Computed values

- Ga5P2As2Sb (space group #44): PBEsol volume per atom 23 Å³/atom
- ScInAl2N4 (space group #115), (100) in-plane biaxial strain of +2.4%: PET-MAD-S 1.6 (machine-learned potential) volume per atom 13 Å³/atom
- Ti6GaSb (space group #200): HSE06 (remark: doubtful: it includes the strain energy of another functional's geometry) E_f -0.3 eV/atom
- In3AlPAs3 (space group #8): PBEsol E_f -0.3 eV/atom
- SiGe5P6 (space group #8): r2SCAN calculated Eg 0.0 eV
- YGaAl2N4 (space group #8): PBEsol hole effective mass mh* harmonically averaged over directions 1.726 m₀, VRH shear modulus G 56.95 GPa, Young's modulus (Voigt–Reuss–Hill average) 152.8 GPa, Voigt-Reuss-Hill Poisson ratio ν_VRH 0.341, longitudinal sound velocity vl (polycrystalline) 7.260 km/s
- TiTaCoAl5 (space group #123): PBEsol (remark: not the ground state) volume per atom 15 Å³/atom
- CsLiSnBr4Cl2 (space group #5): HSE06 a-axis lattice constant 6.824 angstrom, unit cell dimension b 11.99 angstrom, unit-cell parameter c 8.047 angstrom, crystal density 3.276 g cm⁻³, average nearest-neighbor distance ⟨dNN⟩ 2.649 angstrom, conventional unit cell angle β 92.35 degrees
- ordered WSe1.5Te0.5 (space group #156), (0001) in-plane biaxial strain of +3%: rVV10 calculated Eg 0.4 eV
- CeFeGe3 (space group #107), uniaxial ε_[001] = +2%, ε⊥ = 0: CHGNet 0.3.0 (machine-learned potential) lowest q = 0 optical phonon frequency ν_opt (minus sign if imaginary) 42.94 cm⁻¹
- CaPtN (space group #131), (110) in-plane biaxial strain of +4.5%: HSE06 (remark: without LO-TO splitting) highest phonon wavenumber at q = 0 (without LO–TO splitting) 879 cm⁻¹
- AgSnSeF (space group P4/nmm): N12 lowest q = 0 optical phonon frequency ν_opt (minus sign if imaginary) -70.70 cm⁻¹
- EuCuSF (space group #129): PBEsol crystal density 7.092 g cm⁻³, average nearest-neighbor distance ⟨dNN⟩ 2.413 angstrom, a-axis lattice constant 3.839 angstrom, unit-cell parameter c 8.469 angstrom, mean Cu-site bond distance (CN = 8) 2.549 angstrom [lab value: a = 3.949, c = 8.642 Å (diffraction)]
- ScAsSSe3 (space group #1): r2SCAN (remark: without LO-TO splitting) highest phonon wavenumber at q = 0 (without LO–TO splitting) 427 cm⁻¹
- MoCo5 (space group #189): PBEsol average DOS within approximately ±0.2 eV of the Fermi level 1.062 states/eV per atom, near-EF spin polarization -16.35 %, VRH shear modulus G 131.2 GPa, Young's modulus (Voigt–Reuss–Hill average) 338.7 GPa, C11 443.8 GPa, C12 194.4 GPa
- Mg3ZnO4 (space group Pm-3m): r2SCAN volume per atom 9 Å³/atom
- TiMo3S4Te4 (space group #156), +0.5% uniaxial deformation along [11-20]: rVV10 lowest q = 0 optical phonon frequency ν_opt (minus sign if imaginary) 14.14 cm⁻¹
- Li2InGaO4 (space group I-4): MACE-MPA-0 (machine-learned potential) (remark: without LO-TO splitting) highest phonon wavenumber at q = 0 (without LO–TO splitting) 611 cm⁻¹
- MnPd5 (space group #65): MACE-MPA-0 (machine-learned potential) lowest q = 0 optical phonon frequency ν_opt (minus sign if imaginary) 107.2 cm⁻¹
- Y3SiC (space group Pm-3m): HSE06 bulk elastic modulus 91 GPa
- MgIn2GeN4 (space group I-42m): TM volume per atom 14 Å³/atom
- Cu2CdSnS2Te2 (space group #42), pressurized to 2 GPa: LDA lowest q = 0 optical phonon frequency ν_opt (minus sign if imaginary) 39.36 cm⁻¹
- ordered HgSe0.5Te0.5 (space group #25): PBEsol volume per atom 32 Å³/atom
- LiInTe2 (lithium indium telluride) (space group #164): GW (G0W0@HSE06) calculated Eg 1.0 eV [lab value: LiInTe2 (tetragonal, I-42d): band gap = 1.5 eV (direct)]
- NbRhCo4 (space group F-43m): r2SCAN+rVV10 volume per atom 12 Å³/atom
- TaIr2Ga (space group #139): MS1 E_f -0.6 eV/atom
- Na2AuH5 (space group I4mm): MS2 E_f -0.1 eV/atom
- Sc3SbBi2 (space group #164), lattice parameters set to Y3SbBi2 values: r2SCAN average nearest-neighbor distance ⟨dNN⟩ 3.130 angstrom, mean Sc-site bond distance (CN = 6) 3.143 angstrom
- MgZrIrCo (space group #216): HSE06 average DOS within approximately ±0.2 eV of the Fermi level 0.091 states/eV per atom
- Nb3W (space group Pm-3n): HSE06 calculated Eg 0.0 eV
- Ti2Co2Al (space group #71): EAM (force field) (remark: doubtful: it relaxed to a cell whose proportions differ from the given one's by over 8%) volume per atom 15 Å³/atom
- ordered Mo0.25W0.75O3 (space group #6), (001)-plane biaxial strain: +1.6%, cell clamped out of plane: PBEsol (remark: doubtful: two programs disagree under PBEsol) calculated Eg 1.0 eV